First-principles data

Cs₃LiMoWO₈ (space group #156) by DFT (PBEsol) -> effective mass of electrons 2.72 m0
RbNaSb₂S₄ (space group #5) by SG4 -> calculated Eg 1.37 eV
L12 Ni₃Sn (space group #221), +0.8% axial strain in the [001] direction by HISS -> calculated Eg 0.00 eV; vs experiment: unstrained Ni3Sn (P63/mmc): band gap 0 eV (metallic, no gap)
Ca₂NiPd (space group #225) by PET-OMat-S (machine-learned potential) -> formation energy from the elements -0.31 eV/atom